BaPbF6 (barium lead fluoride) in R-3m, rhombohedral | HLE16 | mean clamped-ion dielectric constant: 2.244 | isotropically averaged refractive index n(λ → ∞): 1.498 | optical birefringence (extraordinary minus ordinary): 0.055
Hf3Se2 in I4/mmm, +1.5% uniaxial strain along [110] | r²SCAN+D3(BJ) (remark: without LO-TO splitting) | ω_max(Γ): 202 cm^-1
SrCa3Rh in Pm-3m | PET-OMAD-S (machine-learned potential) | speed of sound (longitudinal, polycrystalline): 4.125 km s⁻¹ | aggregate shear-wave velocity VS: 2.465 km s⁻¹ | Debye temperature ΘD from the average sound velocity: 249.4 K
MgGeAs2O8 in C2/m, monoclinic, on the lattice of MgGeP2O8 | DD-RSH-CAM | calculated lowest direct band-gap energy E_dir: 6.562 eV
Th4N4ClF3 in Cm, monoclinic | DFT-PBEsol | mean clamped-ion dielectric constant: 4.923 | isotropically averaged refractive index n(λ → ∞): 2.219
Ti2MoC2Si in P3m1 | r²SCAN+SOC | density of electronic states g(E) within roughly 0.4 eV on either side of the Fermi level: 0.396 states/eV per atom
Hf2Zr3TiN6 (hafnium zirconium titanium nitride) in P-62m, hexagonal | SCAN | E_form: -1.92 eV/atom
Mo-Ir compound MoIr in P4/mmm, tetragonal | PET-MAD-S 1.6 (machine-learned potential) | average volume per atom: 14.8 Å3/atom [experiment: MoIr (Pmma): volume = 14.64 Å³/atom (diffraction)]
Zn2SnTe2Se2 in P2, at 2 GPa | DFT-r2SCAN | lattice parameter a: 5.783 Å | length of lattice vector b: 5.730 Å | unit cell dimension c: 5.837 Å | theoretical density: 5.692 g/cc | average nearest-neighbor distance: 2.517 Å | minimum first-shell distance around Se: 2.456 Å
TaCu3Se2Te2 in Cmm2, orthorhombic | DFT-r2SCAN | bulk modulus B: 35 GPa
La-Rh-Zn-In compound LaRh2ZnIn2 in Cccm, orthorhombic | DFT-HSE06 | calculated electronic band gap: 0.00 eV
B2 VFe, -3% biaxial strain in the (001) plane, other dimensions held | DFT-PBEsol | lowest q = 0 optical phonon frequency ν_opt (minus sign if imaginary): 236.0 cm^-1
Ca2LiNSe in P4/mmm, tetragonal | vdW-DF | average volume per atom: 19.5 Å3/atom
ordered GaTe0.5S0.5 in P63mc, hexagonal | MACE-MPA-0+D3(BJ) (machine-learned potential) (remark: without LO-TO splitting) | ω_max(Γ): 288 cm^-1
Pt-Cd compound PtCd3 in P4/mmm, tetragonal, on the lattice of PtAu3 | HSE12s (remark: doubtful) | mean Fermi speed: 11.06 10⁵ m/s
RhPdAg4 in Pmmm | AM05 | magnetic moment: 0.10 Bohr magnetons per atom
Ca4AsTe2Cl in I4/mmm, tetragonal, on the lattice of Ca4SbTe2Cl | DFT-r2SCAN | lowest q = 0 optical phonon frequency ν_opt (minus sign if imaginary): 19.57 cm^-1 | mean clamped-ion dielectric constant: 5.464 | isotropically averaged refractive index n(λ → ∞): 2.337
KRb3SeTe in R3m | DFT (LDA) | electron effective mass: 0.28 mₑ
FrLuTe2 (francium lutetium telluride) in P63/mmc, hexagonal | r²SCAN+SOC | calculated lowest direct band-gap energy E_dir: 1.714 eV
V-Mn-Fe-Ru compound V2MnFeRu4 in I4/mmm, tetragonal | PET-OMat-S (machine-learned potential) | C44: 129.1 GPa | Poisson's ratio (Voigt–Reuss–Hill average): 0.309 | speed of sound (longitudinal, polycrystalline): 6.050 km s⁻¹ | aggregate shear-wave velocity VS: 3.181 km s⁻¹ | Debye temperature ΘD from the average sound velocity: 446.1 K
Sr3Sc2O6 (strontium scandium oxide) in I4/mmm, tetragonal, -2.4% biaxial strain in the (001) plane | DFT (LDA) | calculated electronic band gap: 2.35 eV
Hf3N4 in R-3m | DFT-HSE06 | calculated lowest direct band-gap energy E_dir: 2.534 eV [experiment: Hf3N4 (cubic Th3P4 type, I-43d): band gap = 1.8 eV (nearly direct; spectroscopy combined with theory, soft X-ray spectroscopy)]
ZrHfNbN3 in P3m1, -2.25% biaxial strain in the (0001) plane | optPBE-vdW (remark: doubtful) | total energy per atom referenced to zero strain: 16.73 meV per atom
ordered Ga0.75Al0.25P0.5As0.5 in P3m1, trigonal, +2.4% uniaxial strain along [1-100] | DFT-r2SCAN | average lateral strain: -0.496 %
ordered AlP0.6As0.4 in R3m, rhombohedral, -2.4% biaxial strain in the (0001) plane | SCAN0 | calculated lowest direct band-gap energy E_dir: 3.915 eV
wurtzite MgTe in P63mc, hexagonal, +3% shear strain between [11-20] and [1-100] | revPBE0 | calculated electronic band gap: 3.99 eV [experiment: unstrained MgTe (β, wurtzite, P63mc): band gap = 3.49 eV (direct)]
Li2SnO3 in Cmmm | r²SCAN+D3(BJ)-ATM | static dielectric constant: 10.5
Cs2LiSb (cesium lithium antimonide) in F-43m, cubic | DFT-PBEsol (remark: without LO-TO splitting) | ω_max(Γ): 157 cm^-1
TaC (tantalum carbide) in P-62m, hexagonal | optB86b-vdW | density of electronic states g(E) within roughly 0.2 eV on either side of the Fermi level: 0.625 states/eV per atom
W-Ru-Ni compound WRu2Ni in P4/mmm, tetragonal, +1% uniaxial strain along [001] | r²SCAN-L | average volume per atom: 13.6 Å3/atom
MgZn3S2Se2 in Amm2 | PET-OMAD-S (machine-learned potential) | E_form: -0.87 eV/atom
ZnO (zinc oxide), -1.2% biaxial strain in the (10-10) plane | DFT-HSE06 | average volume per atom: 11.8 Å3/atom [experiment: unstrained ZnO (P63mc): volume = 11.90 Å³/atom (293 K, diffraction)]